Simulation summary

compound	space group	case	observed	method	remark	highest optical phonon frequency at Γ [cm-1]
WMoVCrC2	No. 99	-	-	MACE-MPA-0 (machine-learned potential)	without LO-TO splitting	699
LiSrP	No. 187	+2.4% (11-20) biaxial strain	-	AM05	without LO-TO splitting	434
Pb6CdSTe6	No. 160	(0001)-plane biaxial strain: +1.5%, cell clamped out of plane	-	DFT-r2SCAN	without LO-TO splitting	181
MgY4Ga3	No. 123	-	-	PET-OMat-S (machine-learned potential)	without LO-TO splitting	242
Mg2ZrIn	No. 123	-	-	DFT-HSE06	without LO-TO splitting	228
La3Te2S	No. 164	-	-	DFT-PBEsol	without LO-TO splitting	255
CBrN	No. 59	P = 2 GPa	CBrN (Pmmn) at ambient pressure: highest zone-centre phonon 2190 cm⁻¹ (polycrystal, 78 K, Raman)	DFT (LDA)	without LO-TO splitting	2198
GaPO2Se2	No. 1	-	-	DFT-PBEsol	without LO-TO splitting	985
SnGe4Se4Te	No. 160	+0.75% (0001) biaxial strain	-	DFT-PBEsol	without LO-TO splitting	184
ordered Cd0.25Zn0.75S	No. 38	-0.8% (001) biaxial strain	-	DFT-r2SCAN	without LO-TO splitting	337
CaHe2TiF6	No. 225	-	-	r2SCAN+D3(BJ)	without LO-TO splitting	657
CoPt2Ni	No. 10	(001)-plane biaxial strain: +2.4%, cell clamped out of plane	-	DFT-r2SCAN	without LO-TO splitting	222
WNi2	No. 71	+2% (001) biaxial strain	-	DFT-HSE06	without LO-TO splitting	274
mercury sulfide	No. 136	-	HgS (cinnabar, P3121): highest zone-centre phonon 347.6 cm⁻¹ (powder, Raman spectroscopy)	DFT-PBEsol	without LO-TO splitting	294
BaPdPt2O6	Cmmm	on the lattice of SrPdPt2O6	-	MACE-MPA-0 (machine-learned potential)	without LO-TO splitting	631
ScSb2Se2S2Br	No. 12	-2% uniaxial strain parallel to [010]	-	r2SCAN+D3(BJ)	without LO-TO splitting	304
V2CN	P3m1	on the lattice of Ta2CN	-	PET-OMat-S (machine-learned potential)	without LO-TO splitting	425
Ag2ZnSiSSe3	Cm	-1.6% biaxial strain in the (100) plane	-	DFT-r2SCAN	without LO-TO splitting	478
ordered Ga0.25Al0.75N	No. 156	+1.2% uniaxial strain parallel to [0001]	-	DFT-PBEsol	without LO-TO splitting	797
CsInSe	No. 12	-	-	DFT-r2SCAN	without LO-TO splitting	157
β-lead dioxide	-	-0.75% uniaxial strain parallel to [100]	unstrained PbO2 (P42/mnm): highest zone-centre phonon 653 cm⁻¹ (Raman)	DFT-PBEsol	without LO-TO splitting	616
PbBe4SSe4	I-4m2	on the lattice of CdBe4SSe4	-	PET-MAD-S 1.6 (machine-learned potential)	without LO-TO splitting	598
MgCdZn2Te4	No. 38	-	-	MACE-MPA-0 (machine-learned potential)	without LO-TO splitting	246
wolframite-type GaTaO4	P2/c	-	-	MACE-MPA-0 (machine-learned potential)	without LO-TO splitting	796
1T-vanadium ditelluride	No. 164	[1-100]–[11-20] shear strain: +4.5%	-	rVV10	without LO-TO splitting	249
Ti2TaNbCu8	No. 12	(010)-plane biaxial strain: +2%, cell clamped out of plane	-	DFT-PBEsol	without LO-TO splitting	300
CaZrPd2	No. 123	-	-	DFT-HSE06	without LO-TO splitting	199
Nb3MoS5Se3	P3m1	-	-	r2SCAN+D3(BJ)	without LO-TO splitting	438
GaAl2P2As	P3m1	at 1 GPa	-	DFT-r2SCAN	without LO-TO splitting	447
Li2BaCaSb2	No. 164	-	-	DFT-HSE06	without LO-TO splitting	362
Ag2Al2SeS3	C2	-	-	HISS	without LO-TO splitting	449
Zn3Ga3Si2TaO14	No. 150	-	-	r2SCAN+D3(BJ)	without LO-TO splitting	1026